## Zr6Cr3Ir2Pd in Cmmm
TM results
net magnetic moment: 0.25 μB/atom

## Co₂MnVTa₂ in C2/m
optPBE-vdW results
net magnetic moment: 0.19 μB/atom

## FeMn₃Sc₂ in R-3m
r2SCAN results
net magnetic moment: 0.67 μB/atom

## cubic GaFeMn₂, -3% biaxial strain in the (001) plane
PBEsol+SOC results
net magnetic moment: 1.27 μB/atom
observed: unstrained GaFeMn2 (tetragonal Heusler (D0_22-type), I4/mmm): saturation moment per atom 0.1775 μB (5 K, magnetometry)

## FeLiF₄ in Cmmm
PBEsol results
net magnetic moment: 0.00 μB/atom

## Cu₃CrTe₂Se₂ in Cmm2
MS-B86bl results
net magnetic moment: 0.13 μB/atom

## Co2MnNiB2 in Fmm2, +2.25% shear strain between [001] and [100]
AM05 results
net magnetic moment: 0.81 μB/atom

## FeNbO4 in Pnc2, on the lattice of ScNbO4
BLYP+U results
net magnetic moment: 0.83 μB/atom